First-principles data

Compound; Space group; System; Method; Remark; Result; observed
zinc blende molybdenum mononitride; -; -; optB88-vdW; -; volume per atom 12.6 A^3/atom; MoN (P63mc): volume 10.01 Å³/atom (diffraction)
ordered K0.5Li0.5NbO3; R3; -; MACE-MPA-0+D3(BJ) (machine-learned potential); -; "elastic stiffness coefficient c11 124.0 GPa; elastic stiffness coefficient c12 21.17 GPa; elastic stiffness coefficient c13 34.67 GPa; elastic stiffness coefficient c33 183.8 GPa; elastic stiffness coefficient c44 -12.30 GPa"; -
ordered Sn0.5Ge0.5O2; Pnc2; -; DFT (PBEsol); -; electron effective mass m* 0.18 m_0; -
BaAl2ZrO6; Imm2; -; SevenNet-0 (machine-learned potential); without LO-TO splitting; ω_max(Γ) 741 cm⁻¹; -
Al1 Ga1 O3; P21; -0.75% uniaxial strain along [100]; GLLB-SC; -; electron effective mass m* 0.47 m_0; -
C6 Si5 Sn1; C2; at 15 GPa; DFT (PBEsol); -; computed E_g^dir 1.428 eV; -
rock salt zirconium nitride; Fm-3m; -; r2SCAN meta-GGA; -; volume per atom 12.1 A^3/atom; volume 11.99 Å³/atom (diffraction)
zinc-blende GaN; F-43m; +1.2% biaxial strain in the (110) plane; Tersoff (force field); -; wavenumber of the lowest-lying optical phonon at the Brillouin zone centre (negative if imaginary) 766.2 cm⁻¹; -
CuF2 (copper(II) fluoride); Pbca; +0.5% uniaxial strain along [100]; HSEsol; -; net magnetization 0.00 μ_B/atom; -
ordered Hf0.5Zr0.5O2; P-4m2; -0.8% biaxial strain in the (001) plane; DFT (PBE); doubtful; hole conductivity effective mass (directional harmonic mean) 1.259 m_0; -
ordered Ba0.5Ca0.5HfO3; Fm-3m; on the lattice of BaCaTi2O6; rSCAN; -; electron effective mass m* 0.45 m_0; -
ordered CdSe0.25Te0.75; Cm; -2.4% biaxial strain in the (100) plane; PW91; -; "hole conductivity effective mass (directional harmonic mean) 0.152 m_0; E_strain 8.488 meV/atom; average in-plane stress (tensile positive) -1.696 GPa"; -
ordered Si0.5Ge2.5N4; Pm; +3% biaxial strain in the (001) plane, other dimensions held; HSE06@PBE; -; computed E_g^dir 2.890 eV; -
tetragonal palladium sulfide; -; -; LAK; -; computed E_g^dir 0.382 eV; band gap 1.6 eV (approximate, n-type)
C1 Si3; P-4m2; +1.2% biaxial strain in the (001) plane; SevenNet-0 (machine-learned potential); doubtful: it relaxed to a cell whose proportions differ from the given one's by over 8%; "E_strain 1.647 meV/atom; average in-plane stress (tensile positive) 1.532 GPa"; -
P2 Pb1 Si1; P3m1; -1.5% biaxial strain in the (0001) plane; DFT-LDA; -; density of states N(E) averaged over approximately E_F ± 0.2 eV 0.125 states/eV per atom; -
Fe1 Mn1 Ni9 Pt1; P4mm; -1% biaxial strain in the (110) plane; DFT (PBE); -; out-of-plane strain normal to (110) 0.723 %; -
ordered Cs0.5Rb0.5CuHfN2; I-42m; -; DFT (PBE); -; "unit-cell parameter a 5.353 Å; cell length c 13.55 Å; theoretical density 6.485 g/cm³; average nearest-neighbor distance 2.296 Å; minimum first-shell coordination distance d_min of Cu 2.094 Å; d_max from Cu to its first coordination shell 2.163 Å"; -
ordered Sc0.5Al0.5N; I41/amd; -; optB86b-vdW; doubtful: it includes the strain energy of another functional's geometry; ΔE_f -1.69 eV/atom; -
ordered Ta0.2Nb0.8C; R-3m; +1.5% biaxial strain in the (0001) plane; DFT (PBE); -; "unit-cell parameter a 3.216 Å; cell length c 38.42 Å; theoretical density 8.866 g/cm³; average nearest-neighbor distance 2.251 Å; minimum first-shell coordination distance d_min of C 2.247 Å; d_max from C to its first coordination shell 2.268 Å"; -
NbTa2; P-3m1; -; r2SCAN meta-GGA; -; density of states N(E) averaged over approximately E_F ± 0.2 eV 1.232 states/eV per atom; -
Mo1 S4 Sn1; P-6m2; -; PBE+D3(BJ); -; ΔE_f -0.52 eV/atom; -
Pb3 S1 Se1 Te1; I4mm; -; DFT (PBE); -; ΔE_f -0.48 eV/atom; -
As1 I1 Zn2; R3m; at 2 GPa; PET-OMat-S (machine-learned potential); -; volume per atom 26.8 A^3/atom; -